Crystal & Symmetry & Case & Theory & Remark & Result & experiment \\
\hline
Sr2MnO3F & P4/nmm & (100) surface, 7.6 Å film & r2SCAN & not the ground state & largest single-site spin moment (m$_{max}$) 3.314 μ_B & - \\
manganous fluoride & Pbcn & - & LDA+U & - & largest single-site spin moment (m$_{max}$) 4.658 μ_B & MnF2 (P42/mnm): ordered moment 5.12 μB (for Mn, neutron powder diffraction) \\
LiCaN & P4$_{2}$/mmc & neutral $\mathrm{V_{Ca}}$, simulation box of 24 atoms & PBEsol+SOC & - & largest single-site spin moment (m$_{max}$) 0.317 μ_B; maximum absolute local orbital moment 0.001 μ_B & - \\
nickel titanium trioxide & R3c & - & LDA & not the ground state & largest single-site spin moment (m$_{max}$) 1.475 μ_B & NiTiO3 (trigonal, R-3): ordered moment 2.2 μB (for Ni, 4.2 K) \\
GdZnPO & R-3m & - & EV93 & - & largest single-site spin moment (m$_{max}$) 6.744 μ_B & - \\
Fe$_{4}$RhPt & F-43m & neutral $\mathrm{O_{i}}$, simulation box of 24 atoms & HISS & - & largest single-site spin moment (m$_{max}$) 3.359 μ_B & - \\
FeSb2O6 & P42/mnm & (100) surface, 9.4 Å film & HSE06 & doubtful: the result may have an error that comes from the set-up or the analysis & largest single-site spin moment (m$_{max}$) 3.936 μ_B & - \\
HCrO$_{2}$ & Cc & - & r²SCAN+rVV10 & - & largest single-site spin moment (m$_{max}$) 2.519 μ_B & - \\
Na$_{2}$Li$_{2}$IrO$_{4}$ & C2/m & - & r2SCAN & - & largest single-site spin moment (m$_{max}$) 0.538 μ_B & - \\
Rb$_{2}$MnCl$_{6}$ & Fm-3m & - & r2SCAN & - & largest single-site spin moment (m$_{max}$) 3.010 μ_B & - \\
Cs$_{2}$LiCrBr$_{6}$ & P-3m1 & (10-10) slab, film thickness 12.9 Å & PBEsol & - & largest single-site spin moment (m$_{max}$) 2.741 μ_B & - \\
dicesium uranium hexabromide & Fm-3m & (111) slab, film thickness 12.7 Å & rVV10+U & - & largest single-site spin moment (m$_{max}$) 1.901 μ_B & - \\